Computed values

| Compound | Space group | System | experiment | Method | Volume [Å^3/atom] |
|---|---|---|---|---|---|
| SnGe6C | Pm | - | - | PET-MAD-S 1.6 (machine-learned potential) | 21.1 |
| PdSe2 (palladium diselenide) | Pa-3 | - | PdSe2 (Pbca): volume 21.20 Å³/atom (diffraction) | SevenNet-l3i5 (machine-learned potential) | 20.5 |
| MgRuPdIn | F-43m | biaxial ε_∥ = -2.4%, (111) plane | - | DFT-PBEsol | 15.3 |
| MgPt6Al | P4/mmm | - | - | MACE-MPA-0 (machine-learned potential) | 15.3 |
| Ca3Hf3Sb2P4 | P-1 | - | - | PET-MAD-S 1.6 (machine-learned potential) | 23.1 |
| MnRhBi | F-43m | - | - | r2SCAN+rVV10 | 20.1 |
| Pb3O4 (red lead) | Pbam | biaxial ε_∥ = +1.5%, (100) plane | unstrained Pb3O4 (P42/mbc): volume 18.20 Å³/atom (293 K, diffraction) | DFT-PBEsol | 17.0 |
| CoCuAl2 | Imm2 | - | - | HSEsol | 11.9 |
| WTiGeSi3 | P4/mmm | - | - | DFT-PBEsol | 14.0 |
| Pb3GeTe8 | P422 | - | - | hybrid DFT (HSE06) | 31.9 |
| V5Cu | Cmmm | - | - | hybrid DFT (HSE06) | 12.9 |
| Au6In | C2/m | - | - | DFT (r2SCAN) | 18.0 |
| HfSn3O8 | P2/m | - | - | DFT (r2SCAN) | 12.2 |
| AlIn3PAs3 | Cm | - | - | PET-OMat-S (machine-learned potential) | 21.9 |
| K2RhO2F | P-3m1 | - | - | r2SCAN+D3(BJ) | 13.7 |
| Nb2InB2 | Cmmm | - | - | DFT-PBEsol | 13.5 |